Computed values

Task: estimate the DD-RSH-CAM with spin-orbit coupling result for ZnGa2SiAs4 in I-42m, no. 121.
Answer: calculated band gap 1.7 eV

Task: estimate the hybrid DFT (HSE06) result for Mo2TeI2 in Cmcm.
Answer: calculated band gap 0.8 eV

Q: What does hybrid DFT (HSE06) give for K2Li2BaNiAs2S2 in Pmma, no. 51?
A: The calculated band gap is 1.5 eV.

Q: What does r2SCAN+U give for Y11GeW12O48 in P1, no. 1?
A: The calculated band gap is 1.5 eV.

Q: What does DFT (r2SCAN) give for CoSn in P6_3/mmc, no. 194?
A: The calculated band gap is 0.0 eV.
In experiments on CoSn (P6/mmm), the band gap is 0 eV (metallic, no gap).

Q: What does DFT (r2SCAN) give for MgGa2SiP4 in Pmn21?
A: The calculated band gap is 1.8 eV.

Task: estimate the hybrid DFT (HSE06) result for InAlS3 in Cc, no. 9.
Answer: calculated band gap 2.8 eV

Q: What does DD-r2SCANH with spin-orbit coupling give for ThAgPO in R-3m?
A: The calculated band gap is 1.8 eV.

Q: What does r2SCAN+rVV10 give for Na5In2Ga3O10 in C2/m, no. 12?
A: The calculated band gap is 3.3 eV.

Q: What does G0W0 with spin-orbit coupling give for Ba2LuGa3O8 in P4/mmm?
A: The calculated band gap is 2.4 eV.

Task: estimate the DFT (r2SCAN) result for Mg2Sc3Hf3N8 in C2/m, no. 12.
Answer: calculated band gap 0.0 eV

Q: What does hybrid DFT (HSE06) give for CaCdBe2F8 in I-4m2, no. 119?
A: The calculated band gap is 8.3 eV.

Q: What does hybrid DFT (HSE06) give for Li2SrGe in Pmmn, no. 59?
A: The calculated band gap is 0.0 eV.

Task: estimate the PBE0 result for AlIrTa2O8 in Cmm2.
Answer: calculated band gap 3.4 eV

Q: What does hybrid DFT (HSE06) give for lead lutetium tantalate in Pnma, no. 62?
A: The calculated band gap is 3.8 eV.

Q: What does evGW0 give for Ge5Si3 in P-43m, no. 215?
A: The calculated band gap is 1.2 eV.